How well do first-principles methods describe cubic Laves phase LaNi2?

Lattice constant a. Experiment gives 7.34 Å (C15). Calculations give 7.31 Å with r2SCAN, 7.375 Å with PBE and 7.233 Å with PBEsol.

Volume. Experiment gives 16.29 Å³/atom (diffraction) and 15.86 Å³/atom (diffraction). Calculations give 15.28 Å³/atom with LDA, 16.72 Å³/atom with PBE, 15.72 Å³/atom with HSEsol, 16.36 Å³/atom with HSE06, 17.21 Å³/atom with rVV10, 16.97 Å³/atom with optPBE-vdW, 15.77 Å³/atom with PBEsol, 16.49 Å³/atom with SevenNet-l3i5 (machine-learned potential), 15.9 Å³/atom with TM, 16.03 Å³/atom with r2SCAN+rVV10, 16.56 Å³/atom with MACE-MPA-0 (machine-learned potential), 15.74 Å³/atom with AM05, 16.28 Å³/atom with r2SCAN and 17.89 Å³/atom with BLYP.